formula	space group	case	functional	result	lab value
rhombohedral Al1 As7 Ga6	R3m	-1.5% uniaxial strain along [1-100]	DFT (PBEsol)	lattice constant a 3.966 Å; lattice constant c 68.80 Å; density 5.103 g/cm³; mean distance to the nearest neighbour 2.438 Å; shortest distance from Al to its first shell of neighbours 2.439 Å; longest distance from Al to its first shell of neighbours 2.460 Å	-
tetragonal As2 Ba1 Co2	I4/mmm	+4.5% biaxial strain in the (001) plane	DFT (PBEsol)	lattice constant a 3.993 Å; lattice constant c 12.04 Å; density 7.008 g/cm³; mean distance to the nearest neighbour 2.523 Å; shortest distance from Co to its first shell of neighbours 2.310 Å; longest distance from Co to its first shell of neighbours 2.310 Å	unstrained As2 Ba1 Co2 (ThCr2Si2-type tetragonal, I4/mmm): a = 3.958, c = 12.67 Å (x-ray diffraction)
monoclinic Ir1 Ni3 Si4	Cc	-0.8% uniaxial strain along [001]	r2SCAN meta-GGA	lattice constant a 6.532 Å; lattice constant b 10.61 Å; lattice constant c 6.625 Å; density 7.954 g/cm³; mean distance to the nearest neighbour 2.297 Å; shortest distance from Ir to its first shell of neighbours 2.342 Å	-
monoclinic C1 N3 Ti4	C2/m	+0.8% uniaxial strain along [100]	DFT (PBEsol)	lattice constant a 9.998 Å; lattice constant b 2.981 Å; lattice constant c 5.166 Å; density 5.377 g/cm³; mean distance to the nearest neighbour 2.107 Å; shortest distance from Ti to its first shell of neighbours 2.100 Å	-
RbKBrI	P4/mmm	+3.6% biaxial strain in the (001) plane	DFT (PBE)	lattice constant a 5.192 Å; lattice constant c 7.131 Å; density 2.863 g/cm³; mean distance to the nearest neighbour 3.566 Å; shortest distance from Br to its first shell of neighbours 3.566 Å; longest distance from Br to its first shell of neighbours 3.671 Å	-
cubic Al (aluminum)	Fm-3m	at 6 GPa	r2SCAN meta-GGA	lattice constant a 3.915 Å; density 2.987 g/cm³; mean distance to the nearest neighbour 2.768 Å; shortest distance from Al to its first shell of neighbours 2.768 Å; longest distance from Al to its first shell of neighbours 2.768 Å; change in volume -5.495 %	Al (Fm-3m) at ambient pressure: density 2.7 g/cm³ (cast); Al (cubic, Fm-3m) at ambient pressure: a = 4.049 Å (300 K)
GeSiO4	C2	at 6 GPa	DFT (PBE)	lattice constant a 4.610 Å; lattice constant b 8.754 Å; lattice constant c 7.997 Å; density 3.390 g/cm³; mean distance to the nearest neighbour 1.649 Å; shortest distance from Si to its first shell of neighbours 1.607 Å	-
orthorhombic Ag3 Au3 Sn2	Pmm2	-0.8% uniaxial strain along [010]	DFT (PBEsol)	lattice constant a 3.039 Å; lattice constant b 9.323 Å; lattice constant c 5.323 Å; density 12.69 g/cm³; mean distance to the nearest neighbour 2.875 Å; shortest distance from Ag to its first shell of neighbours 2.829 Å	-